compound; space group; case; experimental value; theory; remark; E_form [eV atom⁻¹]
Cs2GeF2Cl4; I4/mmm; -; -; SevenNet-l3i5 (machine-learned potential); -; -1.89
TiVS4; I41md; -; -; HSE06 hybrid DFT; doubtful: it includes the strain energy of another functional's geometry; -1.00
CaLa2Pd2; P4/mbm; -; -; r2SCAN meta-GGA; -; -0.68
BaMgSe2O8; R-3; -; -; MACE-MPA-0 (machine-learned potential); -; -1.69
TaCoGe; Pnma; -; -; PET-OMat-S (machine-learned potential); -; -0.41
CdPSe2S; C2/m; two-dimensional crystal, number of layers: 1; -; PET-OMat-S+D3(BJ) (machine-learned potential); -; -0.30
NiB; Pnma; -; NiB (Cmcm): formation enthalpy = -46 kJ/mol (quoted from thermochemical reference data); rev-vdW-DF2; doubtful: it includes the strain energy of another functional's geometry; -0.24
La2Pt6Ga; C2/m; -; -; HSE06 hybrid DFT; doubtful: it includes the strain energy of another functional's geometry; -1.12